compound & space group & case & functional & remark & result & expt. \\
\hline
Mo$_4$S$_7$Te & R3m, no. 160 & - & HSE06 & - & volume per atom 18.9 Å³/atom & - \\
HfAuAl & P6$_3$/mmc, no. 194 & - & SCAN & doubtful: it includes the strain energy of another functional's geometry & E$_f$ -0.77 eV atom⁻¹ & - \\
Zr$_2$N$_2$Se & P6$_3$/mmc, no. 194 & biaxial ε$_∥$ = -1%, (0001) plane & PBEsol & without LO-TO splitting & highest phonon wavenumber at q = 0 (without LO–TO splitting) 621 cm^-1 & - \\
MgHgO$_2$ & Pmmn, no. 59 & - & PBEsol & doubtful: two programs disagree under PBEsol; without LO-TO splitting & highest phonon wavenumber at q = 0 (without LO–TO splitting) 577 cm^-1 & - \\
W$_2$Ga & Fmmm, no. 69 & - & SG4 & doubtful: the average over energy may be far from the value at the Fermi level itself, and can even change the other way & N(E) within ~0.4 eV of E$_F$ 0.659 states/eV per atom & - \\
TaHfMoS6 & P3m1 & - & LDA & doubtful: it includes the strain energy of another functional's geometry & E$_f$ -1.18 eV atom⁻¹ & - \\
Au3In & I4/mmm & - & r2SCAN & - & E$_f$ -0.13 eV atom⁻¹ & - \\
Be$_3$ZnS$_2$Se$_2$ & R3m, no. 160 & (0001) biaxial strain, ε$_∥$ = -4.5%, ε$_⊥$ = 0 & HSE06+BSE & - & refractive index at 589 nm including excitonic effects 2.495 & - \\
IrIn$_2$ & C2/m, no. 12 & - & r2SCAN+SOC & doubtful: it includes the strain energy of another functional's geometry & E$_f$ -0.20 eV atom⁻¹ & - \\
Rb$_2$MgCdAs$_2$ & P$\bar{4}$m2, no. 115 & - & BEEF-vdW & - & lowest zone-center optical phonon frequency (negative if imaginary) 63.92 cm^-1 & - \\
MgHfN$_2$ & R$\bar{3}$m, no. 166 & - & HSE06 & - & length of lattice vector a 3.182 angstrom; c 15.34 angstrom; D$_{calc}$ 8.552 g/cm³; nearest-neighbor distance averaged over all atoms 2.219 angstrom & - \\
C11b MoGe$_2$ & - & +0.8% [001] uniaxial strain & SevenNet-0 (machine-learned potential) & - & volume per atom 15.5 Å³/atom & unstrained MoGe2 (Pnma): volume 15.65 Å³/atom (diffraction) \\
CdPbSnSe$_2$Te & Imm2, no. 44 & - & HSE06 & doubtful & calculated band gap 0.40 eV & - \\
ZrPdGa & P$\bar{6}$m2, no. 187 & using the NbPdGa cell parameters & PBEsol & - & phonon-limited basal-plane resistivity at room temperature 41.22 micro-ohm cm; phonon-limited resistivity along the c axis at room temperature 10.33 micro-ohm cm; electron-phonon coupling parameter 0.457; electron mean free path λ (300 K) 5.627 nm & - \\
IrGe2 & Fm-3m & - & WC & - & E$_f$ -0.26 eV atom⁻¹ & - \\
Tl2H2I3Br & Fmm2 & - & r2SCAN & - & calculated minimum direct energy gap 2.346 eV & - \\
Al2GeSi & Cm & - & rSCAN & - & calculated band gap 0.00 eV & - \\
Mn3Co4Ge & I4/mmm & +1.6% biaxial strain in the (100) plane, other dimensions held & PET-OMat-S (machine-learned potential) & - & E(ε) − E(0) 8.673 meV atom⁻¹; direction-averaged in-plane stress σ$_{ip}$ (positive for tension) 7.203 GPa & - \\
CaYZn$_2$Ge$_2$ & P$\bar{3}$m1, no. 164 & - & PET-OMat-S (machine-learned potential) & - & E$_f$ -0.59 eV atom⁻¹ & - \\
NaInSeTe & I2$_1$2$_1$2$_1$, no. 24 & - & SevenNet-0 (machine-learned potential) & doubtful: it relaxed to a cell whose proportions differ from the given one's by over 8% & G$_{VRH}$ 7.21 GPa; isotropic Young's modulus in the Voigt–Reuss–Hill (VRH) scheme 19.47 GPa; Hill-averaged Poisson ratio 0.351; longitudinal acoustic velocity (polycrystalline average) 2.792 km s⁻¹; polycrystalline transverse sound velocity 1.338 km s⁻¹; θ$_D$^el 136.2 K & - \\
double perovskite Ba$_2$CdTeO$_6$ & - & - & mBEEF & - & volume per atom 14.9 Å³/atom & - \\
Ca2Ga2Al2Se3S5 & P1 & - & r2SCAN+rVV10 & - & hole effective mass m$_h$* harmonically averaged over directions 1.207 m_0; mixing enthalpy with respect to Cmcm CaGaAlS$_4$ and Cmcm CaGaAlSe$_4$ -0.258 meV atom⁻¹ & - \\
MgZnO$_2$ & P4/nmm, no. 129 & under uniaxial strain of +3% in the [100] direction, other dimensions fixed & LDA & - & calculated minimum direct energy gap 2.734 eV & MgZnO2 (alloy, P63mc): band gap 4.5 eV (film) \\
PtNi4 & I4/m & - & PBEsol+DMFT & - & largest persistent d-electron local moment in the paramagnet 0.329 μ_B; max. instantaneous d moment 1.052 μ_B; mass enhancement factor 2.070 & - \\